Computed values

Task: estimate the r²SCAN result for hexagonal NbAs in P6̄m2, no. 187.
Answer: bulk modulus 169 GPa
Experiment gives NbAs (tetragonal, I41md) a bulk modulus of 179.6 GPa (powder, 300 K, high-pressure XRD).

Q: What does DFT-LDA give for tetragonal Ni₂Sn₅ in I4/mmm, no. 139?
A: The bulk modulus is 90 GPa.

Q: What does r²SCAN give for Mg5Ta4O15 in P1?
A: The bulk modulus is 151 GPa.

Task: estimate the GGA-PBEsol result for Er15Lu48Si in P-6m2.
Answer: bulk modulus 50 GPa

Q: What does r²SCAN give for monoclinic La₈Gd₈Al₁₆O₄₇ in Pm, no. 6?
A: The bulk modulus is 191 GPa.

Q: What does r2SCAN+rVV10 give for orthorhombic Cs₂TlBiS₃ in Pnma, no. 62?
A: The bulk modulus is 13 GPa.

Q: What does r²SCAN give for monoclinic CsNaGeSi₅As₆ in P2₁/m, no. 11?
A: The bulk modulus is 28 GPa.

Task: estimate the r²SCAN result for rhombohedral CaGa₂O(BO₃)₂ in R3̄c, no. 167.
Answer: bulk modulus 105 GPa

Task: estimate the r²SCAN result for CuTe in P-3m1.
Answer: bulk modulus 33 GPa

Q: What does r2SCAN+rVV10 give for tetragonal K₅In₄I₉ in I4/mmm, no. 139?
A: The bulk modulus is 16 GPa.

Task: estimate the r²SCAN result for ZrPtAu in P-4m2.
Answer: bulk modulus 182 GPa

Task: estimate the r²SCAN result for Cd₃Al₂Ge₃O₁₂ garnet.
Answer: bulk modulus 161 GPa

Task: estimate the r2SCAN+rVV10 result for orthorhombic CdZn₄Te₄S in Imm2, no. 44.
Answer: bulk modulus 54 GPa

Q: What does r²SCAN give for orthorhombic CdTeO₄ in Pbcn, no. 60?
A: The bulk modulus is 115 GPa.

Task: estimate the r2SCAN+U result for Li3FeO4 in I-43m.
Answer: bulk modulus 97 GPa

Q: What does r²SCAN give for hexagonal YNi₆Ge₆ in P6/mmm, no. 191?
A: The bulk modulus is 151 GPa.

Q: What does r²SCAN give for tetragonal LuCuThS₄ in P4₁22, no. 91?
A: The bulk modulus is 64 GPa.

Q: What does GGA-PBEsol give for orthorhombic BaLaY₄O₈ in Pmn2₁, no. 31?
A: The bulk modulus is 128 GPa.

Task: estimate the r²SCAN result for tetragonal TiWFe₄BeSi in I4₁md, no. 109.
Answer: bulk modulus 257 GPa

Task: estimate the r²SCAN result for orthorhombic YScCoRuGa₂ in Pmc2₁, no. 26.
Answer: bulk modulus 101 GPa

Task: estimate the r²SCAN result for hexagonal Rh₂HfSn in P6₃/mmc, no. 194.
Answer: bulk modulus 183 GPa

Task: estimate the r²SCAN result for YZr2VO8 in P2/c.
Answer: bulk modulus 164 GPa

Task: estimate the r2SCAN+rVV10 result for tetragonal KNaZnSiSe₄ in P4/nbm, no. 125.
Answer: bulk modulus 32 GPa

Q: What does GGA-PBEsol give for tetragonal KGeTe₂ in P4̄2₁c, no. 114?
A: The bulk modulus is 8 GPa.